We ran HSE06@PBE on K2HfF6 (potassium hexafluorohafnate) [C2/c, no. 15] ((001) biaxial strain, ε = +1%) and found that its calculated band gap is 9.17 eV.

When Ge3Pd4Si [P21/m, no. 11] (pressurized to 6 GPa) is calculated with r2SCAN, the calculated band gap is 0.00 eV.

When Ga6PAs5 [P3m1] (on the lattice of Al6PAs5) is calculated with PBE0, the calculated band gap is 2.15 eV.

Measurements on unstrained NbP (non-centrosymmetric tetragonal, I41md) find a band gap of 0 eV (metallic, no gap). When NbP [I41md] (-3% biaxial strain in the (001) plane) is calculated with HSEsol, the calculated band gap is 0.00 eV.